First-principles data

| compound | space group | system | method | calculated VBM–CBM gap [eV] | measured |
|---|---|---|---|---|---|
| orthorhombic ScNbB2 | #38 | - | N12 | 0.00 | - |
| monoclinic C4BiSbO6 | #8 | - | OFR2 | 2.22 | - |
| hexagonal Ti2Al | #189 | - | HSE06 | 0.00 | - |
| tetragonal ordered Ga0.25Al0.75N | #115 | +1% (100) biaxial strain | evGW0@PBEsol | 4.64 | Ga0.25Al0.75N (alloy, wurtzite, P63mc): band gap = 5.25 eV (film, 300 K, deep-UV photoluminescence) |